C2N4O4S3 (C2/c); r²SCAN+D3(BJ); atomic volume 14.9 Å³/atom; vs observed: volume 15.61 Å³/atom (293 K, diffraction)
Zr3HfY4O14 (R-3m), +1.5% (0001) biaxial strain; DFT-PBEsol; atomic volume 13.1 Å³/atom
LiYO2 (P6_3/mmc); DFT-r2SCAN; atomic volume 15.0 Å³/atom; vs observed: LiYO2 (P21/c): volume 12.87 Å³/atom (diffraction)
Al2YLaO6 (Imm2), -0.8% [100] uniaxial strain; DFT-PBEsol; atomic volume 10.4 Å³/atom
V2NiSe6 (C2/m); rVV10; atomic volume 20.6 Å³/atom
PdCo2Fe5 (R3m); MACE-MPA-0 (machine-learned potential); atomic volume 12.3 Å³/atom
SnRh4Y2Mg2Si3 (P1); DFT-r2SCAN; atomic volume 17.6 Å³/atom
CuSrO6I (P-31c); DFT-r2SCAN; atomic volume 13.7 Å³/atom
CrRhNi2 (F222), +1.2% biaxial strain in the (001) plane; DFT-r2SCAN (remark: doubtful); atomic volume 12.1 Å³/atom
TiHfSr2O6 (I4/m); DFT-PBEsol; atomic volume 12.6 Å³/atom
PtMn3 (P-4m2), +1.6% [100] uniaxial strain; SevenNet-0 (machine-learned potential) (remark: doubtful); atomic volume 12.8 Å³/atom; vs observed: unstrained PtMn3 (Pm-3m): volume 14.08 Å³/atom (diffraction)
NbPt3 (P21/m), at 5 GPa; SG4; atomic volume 15.1 Å³/atom; vs observed: NbPt3 (P21/m) at ambient pressure: volume 15.35 Å³/atom (diffraction)
Ni3TiSiGe (P-6m2), 6 GPa; PET-MAD-S 1.6 (machine-learned potential); atomic volume 12.0 Å³/atom
Au2SnBr8 (P-1); rev-vdW-DF2; atomic volume 29.8 Å³/atom
TlCrF6 (R-3); DFT-PBEsol; atomic volume 15.9 Å³/atom
CoTi3Hf3SeS (P-6), -1.6% (0001) biaxial strain; DFT-HSE06; atomic volume 15.9 Å³/atom
Fe6CSi2 (P-62m), no spin; DFT-PBEsol; atomic volume 9.7 Å³/atom
Ta3Pt4Cu (Pmmm); DFT-r2SCAN; atomic volume 15.6 Å³/atom
Sr4PBiS (I4mm), 2 GPa; DFT-PBEsol; atomic volume 32.5 Å³/atom
GeSi11 (P31m); DFT-r2SCAN; atomic volume 20.3 Å³/atom
In2ZnGeAs4 (I-42m); DFT (LDA); atomic volume 24.4 Å³/atom
CoPtNi6Si8 (Pm), -2% biaxial strain in the (001) plane; PET-OMat-S (machine-learned potential); atomic volume 12.3 Å³/atom
MnCoPd2Ni8 (P-1); DFT-r2SCAN; atomic volume 11.6 Å³/atom
Cu12PtNi (P-1); DFT-PBEsol; atomic volume 11.6 Å³/atom